At the r²SCAN level, Zr₂CdN (Cmcm, #63) shows a ΔHf of -1.09 eV per atom.

According to r²SCAN, Ca₇Ga₃N₂ (Cmmm, #65) has a ΔHf of -0.70 eV per atom.

According to GGA-PBEsol, CrSn₈Ge₇F₄₈ (Fmmm, #69) has a ΔHf of -2.38 eV per atom.

At the r²SCAN level, W₂MoMn₃B₄ (Amm2, #38) shows a ΔHf of -0.42 eV per atom.

At the r²SCAN level, NaAl₁₂ (I4/mmm, #139) shows a ΔHf of 0.06 eV per atom.

According to r²SCAN, Ni₉InSb₂ (Cmcm, #63) has a ΔHf of -0.08 eV per atom.

At the r²SCAN level, Tl₁₆Hg₇WTe₁₆ (P1, #1) shows a ΔHf of -0.23 eV per atom.

At the HSE level, anatase TiO2 (I41/amd) shows a ΔHf of -3.21 eV per atom. Measurements on TiO2 (I41/amd) find a formation enthalpy of -938.7 kJ/mol (anatase, 298.15 K).

At the r²SCAN+rVV10 level, CeRh3B (Pm-3m) shows a ΔHf of -0.78 eV per atom.

At the r²SCAN+rVV10 level, AgTeO₃ (P2₁/m, #11) shows a ΔHf of -0.85 eV per atom.

According to r²SCAN+rVV10, wulfenite (lead molybdenum oxide) (I4₁/a, #88) has a ΔHf of -2.00 eV per atom. In the lab, it shows a formation enthalpy of -1051.9 kJ/mol (wulfenite, 298.15 K).

According to r²SCAN+rVV10, Bi₃InTe₆ (Cm, #8) has a ΔHf of -0.29 eV per atom.

According to r²SCANh, Li₁₆Ta₁₅NbO₄₈ (Cm, #8) has a ΔHf of -2.84 eV per atom.

According to HSE, TlAg₃Ga₂₀S₃₂ (I4̄2m, #121) has a ΔHf of -0.73 eV per atom.

According to r²SCAN, Ti₆C₂N (P4₂/mnm, #136) has a ΔHf of -0.99 eV per atom.

At the r²SCAN level, GaTaO₄ (gallium orthotantalate) (Pnc2, #30) shows a ΔHf of -2.66 eV per atom.

According to r²SCAN+rVV10, Ba4TiBi4 (P-43n) has a ΔHf of -1.01 eV per atom.

At the r²SCAN+rVV10 level, Ag₂HgSnSe₃S (P1, #1) shows a ΔHf of -0.28 eV per atom.

At the r²SCAN+rVV10 level, ZnSiAsP (I2₁2₁2₁, #24) shows a ΔHf of -0.32 eV per atom.

At the r²SCAN level, HgSb₂ (I4₁22, #98) shows a ΔHf of 0.05 eV per atom.

According to r²SCAN, Cu₃AsSe₄ (I4̄2m, #121) has a ΔHf of -0.20 eV per atom. As measured, Cu3AsSe4 (I-42m) has a formation enthalpy of -146.3 kJ/mol (powder, 298 K, EMF).

According to r²SCAN, Ba₃SmIr₂O₉ (P6₃/mmc, #194) has a ΔHf of -2.34 eV per atom.

At the r²SCAN level, Ba₃Ru₂O₈ (C2/m, #12) shows a ΔHf of -1.99 eV per atom.

At the r²SCAN level, OsSbTe (P2₁/c, #14) shows a ΔHf of -0.13 eV per atom.

According to r²SCAN, Ti₁₆Ge₂₄Si₈F (P1, #1) (non-spin-polarized) has a ΔHf of -0.42 eV per atom.

According to r²SCAN+rVV10, BaBiSe3 (P212121) has a ΔHf of -1.23 eV per atom.

According to r²SCAN, Al₇HfTa₁₆O₄₈ (Fmmm, #69) has a ΔHf of -3.07 eV per atom.

At the r²SCAN level, LiZr63 (Im-3m) shows a ΔHf of 0.11 eV per atom.

At the r²SCAN level, Ac2HgS4 (C2/m) shows a ΔHf of -1.88 eV per atom.

At the r²SCAN+rVV10 level, Cs2CdSnO4 (I-4) shows a ΔHf of -1.64 eV per atom.

According to r²SCAN+rVV10, Rh₄Sn₅ (P4̄c2, #116) has a ΔHf of -0.46 eV per atom.

According to r²SCAN+rVV10, Co3InSnS2 (R-3m) has a ΔHf of -0.36 eV per atom.